Q: What does SevenNet-0 (machine-learned potential) give for PbSi2N4 in #122?
A: The elastic constant C44 is 85.59 GPa, the Poisson's ratio (Hill average) is 0.334, the longitudinal speed of sound in a polycrystal is 6.043 km/s, the transverse speed of sound in a polycrystal is 3.016 km/s and the elastic Debye temperature is 437.5 K.

Q: What does rigid-ion Morse (force field) give for CuAlSn2O6 in R3?
A: The elastic constant C44 is 52.53 GPa, the Poisson's ratio (Hill average) is 0.318, the longitudinal speed of sound in a polycrystal is 6.113 km/s, the transverse speed of sound in a polycrystal is 3.159 km/s and the elastic Debye temperature is 483.0 K.

Task: estimate the rigid-ion Morse (force field) result for ZnMgGe2O6 in #146.
Answer: elastic constant C44 59.97 GPa

Task: estimate the SevenNet-l3i5 (machine-learned potential) result for PdNi2 in #187.
Answer: elastic constant C44 56.05 GPa, Poisson's ratio (Hill average) 0.359, longitudinal speed of sound in a polycrystal 5.284 km/s, transverse speed of sound in a polycrystal 2.481 km/s and elastic Debye temperature 357.8 K

Q: What does PET-MAD-S 1.6 (machine-learned potential) give for SnGeS2 in #123?
A: The elastic constant C44 is 18.07 GPa, the Poisson's ratio (Hill average) is 0.271, the longitudinal speed of sound in a polycrystal is 4.513 km/s, the transverse speed of sound in a polycrystal is 2.531 km/s and the elastic Debye temperature is 297.2 K.

Task: estimate the PBEsol result for Hg2STe in #156 (remark: doubtful).
Answer: elastic constant C44 10.64 GPa, Poisson's ratio (Hill average) 0.376, longitudinal speed of sound in a polycrystal 2.885 km/s, transverse speed of sound in a polycrystal 1.286 km/s and elastic Debye temperature 139.1 K

Measurements on Hf (P63/mmc) find a longitudinal speed of sound of 3840 m/s, or 3.84 km/s (polycrystal). Measurements on Hf (hcp, P63/mmc) find a Poisson's ratio of 0.3 and a transverse speed of sound of 2 km/s.
Q: What does PBEsol give for fcc Hf?
A: The elastic constant C44 is 68.21 GPa, the Drude plasma energy (mean over directions) is 6.573 eV, the resistivity times mean free path, ρλ (mean over directions) is 5.932 10⁻¹⁶ Ω m², the Poisson's ratio (Hill average) is 0.306, the longitudinal speed of sound in a polycrystal is 3.549 km/s and the transverse speed of sound in a polycrystal is 1.875 km/s.

Task: estimate the PET-MAD-S 1.6+D3(BJ) (machine-learned potential) result for GaSc4N5 in #139.
Answer: elastic constant C44 168.0 GPa, Poisson's ratio (Hill average) 0.192, longitudinal speed of sound in a polycrystal 9.314 km/s, transverse speed of sound in a polycrystal 5.753 km/s and elastic Debye temperature 854.0 K

Task: estimate the PBE result for rocksalt ScS.
Answer: elastic constant C44 34.25 GPa, Poisson's ratio (Hill average) 0.269, longitudinal speed of sound in a polycrystal 6.933 km/s, transverse speed of sound in a polycrystal 3.895 km/s and elastic Debye temperature 494.8 K

Experimentally, Mg3Sb2 (P-3m1) has a longitudinal speed of sound of 3.794 km/s (polycrystal, resonant ultrasound spectroscopy), a transverse speed of sound of 1.98 km/s and a Debye temperature of 241 K (single crystal, calorimetric, T^3 term of low-temperature heat capacity).
Q: What does SevenNet-0 (machine-learned potential) give for Mg3Sb2 in P-3m1?
A: The elastic constant C44 is 17.76 GPa, the Poisson's ratio (Hill average) is 0.334, the longitudinal speed of sound in a polycrystal is 3.927 km/s, the transverse speed of sound in a polycrystal is 1.962 km/s and the elastic Debye temperature is 219.3 K.

Q: What does PET-OMat-S (machine-learned potential) give for Nb3Zr2C2N3 in #160?
A: The elastic constant C44 is 165.9 GPa, the Poisson's ratio (Hill average) is 0.268, the longitudinal speed of sound in a polycrystal is 7.664 km/s, the transverse speed of sound in a polycrystal is 4.315 km/s and the elastic Debye temperature is 629.7 K.

Task: estimate the PET-MAD-S 1.6 (machine-learned potential) result for Li2SiWO6 in #83.
Answer: elastic constant C44 108.8 GPa

Measurements on InAs (F-43m) find a Poisson's ratio of 0.28 (polycrystal), a longitudinal speed of sound of 4.2 km/s and a transverse speed of sound of 2.35 km/s. Measurements on InAs (sphalerite, F-43m) find a Vickers hardness of 3.3 GPa. Measurements on InAs (zincblende, F-43m) find a Debye temperature of 251 K (calorimetric, low-temperature limit).
Q: What does PBEsol give for wurtzite InAs in #186 (remark: doubtful)?
A: The elastic constant C44 is 20.69 GPa, the Poisson's ratio (Hill average) is 0.308, the Vickers hardness (empirical estimate) is 3.695 GPa, the longitudinal speed of sound in a polycrystal is 3.974 km/s, the transverse speed of sound in a polycrystal is 2.094 km/s and the elastic Debye temperature is 228.9 K.

Task: estimate the PBE result for L12 Al3Y.
Answer: elastic constant C44 60.97 GPa, Poisson's ratio (Hill average) 0.186, longitudinal speed of sound in a polycrystal 6.521 km/s, transverse speed of sound in a polycrystal 4.049 km/s and elastic Debye temperature 495.2 K

Q: What does MACE-MPA-0 (machine-learned potential) give for TaNbCN in P4/mmm?
A: The elastic constant C44 is 63.31 GPa, the Poisson's ratio (Hill average) is 0.350, the longitudinal speed of sound in a polycrystal is 6.568 km/s, the transverse speed of sound in a polycrystal is 3.158 km/s and the elastic Debye temperature is 474.3 K.

Task: estimate the PET-OMat-S (machine-learned potential) result for Zn5S4Te in I-4m2.
Answer: elastic constant C44 38.14 GPa, Poisson's ratio (Hill average) 0.296, longitudinal speed of sound in a polycrystal 4.777 km/s, transverse speed of sound in a polycrystal 2.572 km/s and elastic Debye temperature 305.5 K

Task: estimate the PBEsol result for AlGaIn2Sb4 in #160.
Answer: elastic constant C44 21.55 GPa, Poisson's ratio (Hill average) 0.284, Vickers hardness (empirical estimate) 3.561 GPa, longitudinal speed of sound in a polycrystal 3.836 km/s, transverse speed of sound in a polycrystal 2.106 km/s and elastic Debye temperature 220.7 K

Q: What does PET-MAD-S 1.6+D3(BJ) (machine-learned potential) give for Ga5P3Sb2 in #160?
A: The elastic constant C44 is 35.79 GPa, the Poisson's ratio (Hill average) is 0.251, the Vickers hardness (empirical estimate) is 6.007 GPa, the longitudinal speed of sound in a polycrystal is 4.930 km/s, the transverse speed of sound in a polycrystal is 2.844 km/s and the elastic Debye temperature is 329.9 K.

Task: estimate the MACE-MPA-0 (machine-learned potential) result for SnBaO2S in #123.
Answer: elastic constant C44 34.32 GPa, Poisson's ratio (Hill average) 0.227, longitudinal speed of sound in a polycrystal 4.862 km/s, transverse speed of sound in a polycrystal 2.889 km/s and elastic Debye temperature 359.7 K

Task: estimate the PET-OMat-S+D3(BJ) (machine-learned potential) result for ZnMgSe2 in #156.
Answer: elastic constant C44 15.85 GPa, Poisson's ratio (Hill average) 0.344, longitudinal speed of sound in a polycrystal 4.372 km/s, transverse speed of sound in a polycrystal 2.132 km/s and elastic Debye temperature 246.3 K

Q: What does MACE-MPA-0 (machine-learned potential) give for V3Cu3Sn2 in P-6m2?
A: The elastic constant C44 is 41.46 GPa.

Task: estimate the revPBE+D3(BJ) result for ZnLi3 in #225.
Answer: elastic constant C44 26.53 GPa and Poisson's ratio (Hill average) 0.335

Task: estimate the PET-OMAD-S+D3(BJ) (machine-learned potential) result for Al2Sc5N7 in #166.
Answer: elastic constant C44 153.1 GPa

Task: estimate the PBE result for Fe3GaC in Pm-3m.
Answer: elastic constant C44 67.52 GPa, largest spin moment on one atom 1.071 μB, Poisson's ratio (Hill average) 0.310, longitudinal speed of sound in a polycrystal 6.675 km/s, transverse speed of sound in a polycrystal 3.502 km/s and elastic Debye temperature 530.3 K